According to DFT (PBEsol), K2AgCuTe2 (P-6m2, #187) has a formation energy of -0.56 eV/atom.
According to AM05, CaMnPH (P63mc) (remark: not the ground state) has a magnetic moment of 0.90 μB/atom.
According to WC, MgHF (Pmn2_1, #31) (remark: doubtful) has an electron effective mass of 0.75 m_e.
At the vdW-DF2 level, CdSnZn2O4 (P2/m) shows an onset of strong absorption (10 per μm) of 1.698 eV, a reflectance at 589 nm of 27.05 %, a refractive index at 589 nm of 2.998, an extinction coefficient at 589 nm of 0.675, a refractive index at 193 nm of 1.850 and an extinction coefficient at 193 nm of 1.167.
At the SCAN+rVV10 level, InAlO3 (R3c, #161) (-0.5% (0001) biaxial strain) shows a hole mass (harmonic mean over directions) of 2.461 m_e, an energy relative to the unstrained cell of 1.053 meV/atom and a mean in-plane stress, positive in tension of -2.602 GPa.
According to PET-OMat-S (machine-learned potential), LiNbCoAl (F-43m) has a shear modulus (Hill average) of 88.38 GPa, a Young's modulus (Hill average) of 219.1 GPa, an elastic constant C11 of 242.6 GPa, an elastic constant C12 of 89.14 GPa, an elastic constant C44 of 97.11 GPa and a Poisson's ratio (Hill average) of 0.240.
According to WC, AgCu4NiSn2 (Pm, #6) has a formation energy of 0.03 eV/atom.
According to DFT (PBEsol), Nb3Ru2Mo3 (Immm, #71) has a density of states within about 0.2 eV of the Fermi level of 1.004 states/eV per atom, a shear modulus (Hill average) of 67.03 GPa, a Young's modulus (Hill average) of 184.4 GPa, a Poisson's ratio (Hill average) of 0.376, a longitudinal speed of sound in a polycrystal of 5.749 km/s and a transverse speed of sound in a polycrystal of 2.564 km/s.
At the r2SCAN meta-GGA level, Au2SnSb2 (R-3m, #166) (-1.5% (0001) biaxial strain) shows a volume of 24.0 Å³/atom.
At the DFT (PBEsol) level, PbZnTe2 (P4/mmm) shows a formation energy of -0.14 eV/atom.
According to PBEsol+DMFT, cubic SrVO3 (Pm-3m, #221) ([110]–[001] shear strain: +2.25%) has a largest lasting moment of a d shell in the paramagnet of 0.402 μB, a largest instantaneous moment of a d shell of 1.576 μB and a mass enhancement of the quasiparticles of 1.637.
In the lab, unstrained Na2FeC5N6H4O3 (Pnnm) shows an optical gap of 2.45 eV (single crystal, along a, 100 K, polarized absorption). At the r2SCAN meta-GGA level, Na2FeC5N6H4O3 (Pnnm, #58) ((001) in-plane biaxial strain of -3%, no out-of-plane cell relaxation) shows a calculated smallest direct gap of 2.648 eV.